First-principles data

cubic Cu3Gd3Sb4 (I-43d) by HISS => largest local spin magnetic moment μ_spin 7.077 μ_B
orthorhombic nickel molybdate (Cmcm), (110) surface, 14.1 Å film by r2SCAN+rVV10 => largest local spin magnetic moment μ_spin 1.715 μ_B
monoclinic MnTi2S6 (C2/m) by HSE06 => largest local spin magnetic moment μ_spin 3.355 μ_B
MgNiO2 (Pmmm) by SOGGA11 => largest local spin magnetic moment μ_spin 1.295 μ_B
orthorhombic copper germanate by GAM (remark: not the ground state) => largest local spin magnetic moment μ_spin 0.584 μ_B
hexagonal AlCrTiC (P-6m2), neutral C monovacancy, 32-atom cell by r²SCAN (remark: doubtful) => largest local spin magnetic moment μ_spin 1.946 μ_B
Y2Si2O7 (P21/m), W substituting for Y, 1 in 8 by r²SCAN (remark: doubtful: two programs disagree under PBEsol) => largest local spin magnetic moment μ_spin 1.743 μ_B
rhombohedral TlOsCl6 (R-3m) by PBEsol => largest local spin magnetic moment μ_spin 1.501 μ_B
tetragonal Bi2MnS4 (I41/amd) by LDA => largest local spin magnetic moment μ_spin 4.362 μ_B
triclinic V4MgO10 (P-1) by vdW-DF-cx => largest local spin magnetic moment μ_spin 0.883 μ_B
rhombohedral copper chromium disulfide (R3m), (11-20) surface, 3.5 Å film by r²SCAN => largest local spin magnetic moment μ_spin 3.121 μ_B
monoclinic ZnMnCr2F8 (C2/m) by vdW-DF2 (remark: not the ground state) => largest local spin magnetic moment μ_spin 4.562 μ_B
triclinic RuLaBa2O6 (P-1) by WC (remark: not the ground state) => largest local spin magnetic moment μ_spin 1.889 μ_B [experiment: ordered moment 1.96 μB (powder, for Ru, neutron diffraction)]
β1-potassium hexafluorouranate(IV), (10-10) surface, 11.3 Å film by PBEsol => largest local spin magnetic moment μ_spin 1.654 μ_B
Cs2RbMnO4 (Imm2), (100) surface, 15.7 Å film by HSE06 => largest local spin magnetic moment μ_spin 1.646 μ_B
tetragonal strontium orthostannate (P42/ncm), Ru substituting for Sr, 1 in 8 by PBEsol (remark: doubtful) => largest local spin magnetic moment μ_spin 2.437 μ_B
orthorhombic copper metasilicate (Pmma) by GAM (remark: not the ground state) => largest local spin magnetic moment μ_spin 0.605 μ_B
double perovskite PtNiLa2O6, (010) surface, 5.7 Å film by HSE06 => largest local spin magnetic moment μ_spin 0.872 μ_B
tetragonal potassium manganese chloride (P4/mbm), (100) surface, 10.3 Å film by SCAN+rVV10 (remark: not the ground state) => largest local spin magnetic moment μ_spin 4.559 μ_B
monoclinic MnCaCsCl6 (C2), (100) surface, 13.8 Å film by HSE12 => largest local spin magnetic moment μ_spin 3.890 μ_B
CrMn2SbO6 (P21/c) by r²SCAN (remark: not the ground state) => largest local spin magnetic moment μ_spin 4.358 μ_B [experiment: ordered moment 4.8 μB (for Mn, 2 K, neutron powder diffraction)]
triclinic InHS (P-1), neutral H monovacancy, 24-atom cell by DD-r2SCANH (remark: doubtful: differences from other cells or methods may come from unequal k-meshes, smearings or other settings) => largest local spin magnetic moment μ_spin 0.372 μ_B
monoclinic MoNbS3Se (Cm), free-standing 2D crystal, 1 layer by TM => largest local spin magnetic moment μ_spin 0.000 μ_B
cubic perovskite strontium ferrate(IV) (Pm-3m) by r2SCAN+rVV10 => largest local spin magnetic moment μ_spin 3.272 μ_B [experiment: ordered moment 2.96 μB (for Fe, at 2 K, by neutron diffraction, on a single crystal)]